Calculated properties

Within HSE06 hybrid DFT, hexagonal Nb3C2P (P63/mmc) is found to have an energy of formation of -0.82 eV/atom.
Within GFN1-xTB (tight binding), laitakarite (Bi4Se3) (R-3m) (+1% biaxial strain in the (0001) plane) is found to have a volume of 27.6 Å³/atom. Experimentally, unstrained Bi4Se3 (R-3m) has a volume of 30.08 Å³/atom (diffraction).
InPS3Se (P1) was studied in GW (G0W0@HSE06), where its computed smallest direct gap equals 3.946 eV.
Within r2SCAN+rVV10, hexagonal PdNiP (P-62m) (at the lattice parameters of PdNiAs) is found to have a density of states within about 0.2 eV of the Fermi level of 0.654 states/eV per atom.
monoclinic Ga2Se2S (Cm) was studied in HLE17, where its mean electron mass equals 0.35 m_e.
orthorhombic Ti2SeS (Imma) (at the lattice parameters of Zr2SeS) was studied in r2SCAN meta-GGA (remark: doubtful), where its density of states within about 0.2 eV of the Fermi level equals 0.919 states/eV per atom.
Within r2SCAN meta-GGA, trigonal Sr3Hg2Mg2P4 (P-3m1) is found to have a density of states within about 0.4 eV of the Fermi level of 0.328 states/eV per atom.
orthorhombic In3Ga2P3As2 (Imm2) was studied in HSE06 hybrid DFT, where its computed smallest direct gap equals 1.172 eV.
Within r2SCAN meta-GGA, tetragonal Pb4Zr3O10 (I4/mmm) is found to have a lowest optical phonon at the zone centre (negative if imaginary) of -120.9 cm⁻¹.
Within DFT (PBEsol), Ti4VC4 (I4/m) is found to have an elastic constant C33 of 476.2 GPa, an elastic constant C44 of 131.3 GPa, a Poisson's ratio (Hill average) of 0.215, a longitudinal speed of sound in a polycrystal of 9.300 km/s, a transverse speed of sound in a polycrystal of 5.603 km/s and an elastic Debye temperature of 836.9 K.
monoclinic Sc2S3 (C2/m) was studied in DFT (PBEsol), where its lowest optical phonon at the zone centre (negative if imaginary) equals 129.4 cm⁻¹.
Within HSE06 hybrid DFT, monoclinic Cs3Rb5Se4 (Pm) is found to have a computed band gap of 2.55 eV.
Within HSE03, orthorhombic Ta2NbAu6Ga3 (Cmmm) (remark: doubtful: the cell and its end members may not have kept one structure) is found to have an energy of mixing from NbAu2Ga and TaAu2Ga in the P4/mmm structure of -1.133 meV/atom.
Within optB88-vdW, Nb2GeC MAX phase is found to have a density of states within about 0.2 eV of the Fermi level of 0.392 states/eV per atom.
tetragonal AgCuAlGaTe4 (I-4) was studied in r2SCAN meta-GGA, where its density equals 5.578 g/cm³, its mean distance to the nearest neighbour equals 2.615 Å, its lattice constant a equals 6.101 Å, its lattice constant c equals 12.45 Å, its mean distance from Al to its 4 nearest neighbours equals 2.659 Å and its mean distance from Ga to its 4 nearest neighbours equals 2.668 Å.
Within HSE06+D3(BJ), monoclinic CuF3 (C2/m) (biaxial ε∥ = -2.4%, (001) plane) is found to have a net moment of 0.50 μB/atom.
La2PtAl3 (R-3m) was studied in DFT (PBEsol), where its density of states within about 0.2 eV of the Fermi level equals 0.556 states/eV per atom, its shear modulus (Hill average) equals 43.42 GPa, its Young's modulus (Hill average) equals 112.3 GPa, its elastic constant C11 equals 146.7 GPa, its elastic constant C12 equals 54.52 GPa and its elastic constant C13 equals 67.50 GPa.
Within HSE06 hybrid DFT, trigonal V2Ru (P-3m1) is found to have a volume of 13.0 Å³/atom.
Within DFT (PBEsol), hexagonal BaNiO3 (P63mc) (biaxial ε∥ = +2%, (0001) plane) is found to have a lowest optical phonon at the zone centre (negative if imaginary) of 50.88 cm⁻¹.
Within DFT-LDA, tetragonal Zn2SnPbSb4 (I-4) (at 6 GPa) is found to have a density of states within about 0.2 eV of the Fermi level of 0.062 states/eV per atom.
Within MVS, hexagonal AlB2N3 (P63mc) (biaxial ε∥ = -1.5%, (0001) plane) is found to have a computed band gap of 4.32 eV.
Within AM05, orthorhombic Ba6PtAg (Amm2) is found to have a density of states within about 0.2 eV of the Fermi level of 1.083 states/eV per atom.
MgMoN2 (P63/mmc) was studied in r2SCAN meta-GGA (remark: without LO-TO splitting), where its top optical phonon equals 793 cm-1.
Within DFT (PBEsol), trigonal SnGeSi4 (P3m1) is found to have a density of states within about 0.4 eV of the Fermi level of 0.103 states/eV per atom, a shear modulus (Hill average) of 43.96 GPa, a Young's modulus (Hill average) of 110.4 GPa, an elastic constant C11 of 135.1 GPa, an elastic constant C12 of 50.45 GPa and an elastic constant C13 of 36.84 GPa.